Calculated properties

We ran PBEsol on LaBiAl<sub>2</sub>O<sub>6</sub> (Imm2) and found that its volume is 11 Å3/atom.
When Pb4Cd2S3Se3 (C2/m) (+2.25% uniaxial strain along [010]) is calculated with HSE06, the volume is 26 Å3/atom.
When In<sub>3</sub>Al<sub>2</sub>P<sub>4</sub>Sb (R3m) is calculated with LDA, the N(E) within ~0.2 eV of E<sub>F</sub> is 0.062 states/eV per atom.
We ran HISS on CuInTe2 (I-42d) and found that its volume is 30 Å3/atom. In the lab, CuInTe2 (I-42d) shows a volume of 29.33 Å³/atom (diffraction).
We ran mBJ on CaAuO<sub>2</sub> (C2/m) and found that its effective mass of electrons is 0.47 m0.
We ran r2SCAN on In<sub>5</sub>Al<sub>2</sub>AsSb<sub>6</sub> (R3m) and found that its lowest optical-branch frequency at the BZ center (negative for an imaginary mode) is 22.72 1/cm.
We ran PBEsol on Mg3Cu2Tl (P4/mmm) and found that its theoretical E<sub>gap</sub> is 0.0 eV.
We ran LDA on WAl (Pmma) (using the WIr cell parameters) and found that its N(E) within ~0.2 eV of E<sub>F</sub> is 0.511 states/eV per atom and its mean carrier speed at the Fermi energy is 5.817 10⁵ m/s.
We ran PBEsol on TiNbC (I41md) and found that its bulk modulus K is 189 GPa.
We ran vdW-DF-cx on ordered Sn<sub>0.3</sub>Si<sub>0.7</sub> (I-4m2) (+3% uniaxial deformation along [110]) (remark: doubtful: the average over energy may be far from the value at the Fermi level itself, and can even change the other way) and found that its N(E) within ~0.2 eV of E<sub>F</sub> is 0.137 states/eV per atom.
When YSc<sub>2</sub>AlN<sub>4</sub> (R-3m) (biaxial ε<sub>∥</sub> = +0.8%, (10-10) plane) is calculated with HSE06, the theoretical minimum direct energy gap is 2.314 eV, the E(ε) − E(0) is 1.923 meV/atom and the average in-plane stress (σ<sub>xx</sub> + σ<sub>yy</sub>)/2 (tensile > 0) is 3.358 GPa.
When Cd<sub>6</sub>ZnS<sub>2</sub>Se<sub>5</sub> (R3m) is calculated with Stillinger-Weber (force field), the lowest optical-branch frequency at the BZ center (negative for an imaginary mode) is 30.47 1/cm.